Experimentally, NiSb (P63/mmc) has a volume of 17.28 Å³/atom (diffraction).
Task: estimate the GGA-PBEsol result for breithauptite (NiSb) in P63/mmc.
Answer: mean atomic volume 16.8 Å³ per atom

Task: estimate the EAM (force field) result for rhombohedral AlPb in R-3m.
Answer: mean atomic volume 24.8 Å³ per atom

Q: What does PET-MAD-S 1.6 (machine-learned potential) give for monoclinic Mg6CdZnO8 in P2/m ((010)-plane biaxial strain: +0.5%)?
A: The mean atomic volume is 9.9 Å³ per atom.

Q: What does PBE+D3(BJ) give for hexagonal Al2NP in P-6m2 (pressurized to 2 GPa)?
A: The mean atomic volume is 15.5 Å³ per atom.

Q: What does PBE+D3(BJ) give for monoclinic PdTa2S2Se4 in C2/m ((010)-plane biaxial strain: -1%)?
A: The mean atomic volume is 20.2 Å³ per atom.

Task: estimate the PBEsol+D3 result for rhombohedral ordered Mg0.5Zn0.5O in R-3m (under uniaxial strain of +1.5% in the [11-20] direction).
Answer: mean atomic volume 9.5 Å³ per atom

Q: What does AM05 give for hexagonal PdNi in P-6m2 ((10-10)-plane biaxial strain: +0.75%)?
A: The mean atomic volume is 12.8 Å³ per atom.

Q: What does vdW-DF2 give for orthorhombic Sr2BiTaO6 in Pmm2 (pressurized to 8 GPa) (remark: doubtful: it relaxed to a cell whose proportions differ from the given one's by over 8%)?
A: The mean atomic volume is 16.4 Å³ per atom.

Task: estimate the GGA-PBEsol result for monoclinic VW2Ge3Si3 in Cm ((001)-plane biaxial strain: -1.5%).
Answer: mean atomic volume 13.6 Å³ per atom

Q: What does GGA-PBEsol give for monoclinic VW4Ge3Si7 in Cm?
A: The mean atomic volume is 13.7 Å³ per atom.

Q: What does GGA-PBE give for trigonal ordered Sn0.25Ge0.75 in P-3m1 ((0001)-plane biaxial strain: +1.5%)?
A: The mean atomic volume is 27.8 Å³ per atom.

Q: What does GGA-PBEsol give for hexagonal NiIn2SnO6 in P-6m2 ((0001)-plane biaxial strain: +3.6%)?
A: The mean atomic volume is 12.8 Å³ per atom.

Task: estimate the PET-OMat-S (machine-learned potential) result for tetragonal TlGaSSe in P4/mmm.
Answer: mean atomic volume 23.6 Å³ per atom

Task: estimate the rigid-ion Morse (force field) result for tetragonal TiSiO4 in I4_1md ((100)-plane biaxial strain: -1.5%).
Answer: mean atomic volume 9.2 Å³ per atom

Q: What does MACE-MPA-0 (machine-learned potential) give for hexagonal RbGaTe2 in P6_3/mmc?
A: The mean atomic volume is 32.8 Å³ per atom.

As measured, GaP (F-43m) has a volume of 20.24 Å³/atom (diffraction).
Q: What does PBE+D3 give for wurtzite GaP?
A: The mean atomic volume is 20.9 Å³ per atom.

Task: estimate the PW91 result for orthorhombic NbW2O8 in Cmmm.
Answer: mean atomic volume 11.9 Å³ per atom

Task: estimate the PBE+D3(BJ) result for trigonal ordered AgCl0.25I0.75 in P3m1.
Answer: mean atomic volume 29.3 Å³ per atom

Q: What does GGA-PBEsol give for monoclinic ordered Zr0.25Ti0.75O2 in Cm (under uniaxial strain of +1% in the [100] direction)?
A: The mean atomic volume is 12.1 Å³ per atom.

In experiments on Al2O3 (R-3c), the volume is 8.47 Å³/atom (diffraction).
Q: What does GGA-PBE give for bixbyite-type Al2O3?
A: The mean atomic volume is 9.0 Å³ per atom.

Task: estimate the GGA-PBEsol result for rhombohedral Si2CGe in R3m ((0001)-plane biaxial strain: +4.5%).
Answer: mean atomic volume 17.2 Å³ per atom

Task: estimate the GGA-PBEsol result for tetragonal CoAgAl2 in P4/mmm (without spin polarization).
Answer: mean atomic volume 13.6 Å³ per atom

Q: What does LDA give for cubic Li2AuAs in Fm-3m?
A: The mean atomic volume is 14.0 Å³ per atom.

Q: What does GGA-PBE give for tetragonal SnCdSe2 in P4/mmm (under uniaxial strain of -1.2% in the [001] direction)?
A: The mean atomic volume is 25.4 Å³ per atom.